orthorhombic beryllium silicon nitride in #33 by BEEF-vdW (remark: doubtful: it includes the strain energy of another functional's geometry) → ΔH_f -1.20 eV/atom
monoclinic MnPd₅ in #12 by GGA-PBEsol (remark: not the ground state) → ΔH_f -0.12 eV/atom
4H hexagonal metallic silver by SCC-DFTB (tight binding) → atomic volume 19.3 Å^3/atom [experiment: volume = 18.04 Å³/atom (diffraction)]
cuprite (red copper oxide), (311) surface plane, 3.8 Å film by r2SCAN+D4 → IP 4.96 eV [experiment: Cu2O (Pn-3m): ionisation energy = 5.15 eV (photoemission threshold)]